1. YCu3O4 [Pm-3n]: DFT (PBE) V/N 11 Å^3/atom
2. ZrIr [Pnma]: DFT (PBE) V/N 19 Å^3/atom [lab value: ZrIr (Pm-3m): volume 18.26 Å³/atom (diffraction)]
3. CsCu3Se2 [P-3m1]: DFT (PBE) V/N 31 Å^3/atom
4. LaCdZn3 [Cmcm]: DFT (r2SCAN) V/N 21 Å^3/atom
5. LuTaIr2 [I4/mmm], spin-unpolarized: DFT (r2SCAN) V/N 17 Å^3/atom
6. KZn4P3 [R-3m]: LAK V/N 21 Å^3/atom [lab value: volume 20.19 Å³/atom (200 K, diffraction)]
7. Li2V3O7 [R3]: r2SCAN+U V/N 10 Å^3/atom
8. GeS [Cmcm]: DFT (PBE) V/N 21 Å^3/atom [lab value: GeS (Pnma): volume 20.48 Å³/atom (diffraction)]
9. Ba2SnTe3 [Imm2]: r2SCAN+rVV10 V/N 40 Å^3/atom
10. SrBeSi [P6_3/mmc]: DFT (PBE) V/N 22 Å^3/atom
11. disilver sulfide [Cmcm]: DFT (r2SCAN) V/N 20 Å^3/atom [lab value: Ag2S (P21/c): volume 18.93 Å³/atom (diffraction)]
12. hexagonal Laves phase VBe2: DFT (PBE) V/N 10 Å^3/atom
13. CsFeF4 [P4/mmm]: DFT (r2SCAN) V/N 17 Å^3/atom
14. Co9NiH2 [R-3m]: DFT (r2SCAN) V/N 9 Å^3/atom
15. HoAg2Si2 [I4/mmm]: DFT (r2SCAN) V/N 18 Å^3/atom
16. Tl2AgGaF6 [Fm-3m]: r2SCAN+rVV10 V/N 16 Å^3/atom
17. CaMg2Sb2 [P-3m1]: DFT (r2SCAN) V/N 28 Å^3/atom [lab value: volume 28.51 Å³/atom (diffraction)]
18. K6LaSb3 [C2/m]: r2SCAN+rVV10 V/N 41 Å^3/atom
19. Be2Ni3F13 [P-1]: r2SCAN+U V/N 12 Å^3/atom
20. K2Pt2In [P4/mbm]: DFT (r2SCAN) V/N 26 Å^3/atom
21. AlRhTe [P-3m1], spin-unpolarized: r2SCAN+rVV10 V/N 22 Å^3/atom
22. RuVO5 [P4/n]: r2SCAN+U V/N 12 Å^3/atom
23. Mn15Ni8Si6 [Fm-3m]: r2SCAN+rVV10 V/N 13 Å^3/atom
24. LiOsMoO6 [P42nm]: DFT (r2SCAN) V/N 11 Å^3/atom
25. Fe3Al2Si3O12 [Cc]: r2SCAN+U V/N 10 Å^3/atom [lab value: Fe3Al2Si3O12 (Ia-3d): volume 9.54 Å³/atom (100 K, diffraction)]
26. PdSnF6 [R-3]: hybrid DFT (HSE06) V/N 16 Å^3/atom
27. IrAsBr [P-3m1]: r2SCAN+D4 V/N 22 Å^3/atom
28. Ba3N2(CN2)2 [C2/m]: r2SCANh V/N 20 Å^3/atom
29. Ho3IO8 [R-3m]: DFT (PBE) V/N 13 Å^3/atom
30. Zn5(ClO4)(NO3)9 [P1]: r2SCAN+rVV10 V/N 11 Å^3/atom
31. Cr3WO6 [R3]: r2SCAN+U V/N 10 Å^3/atom
32. Li3B13N14 [P1]: r2SCANh V/N 10 Å^3/atom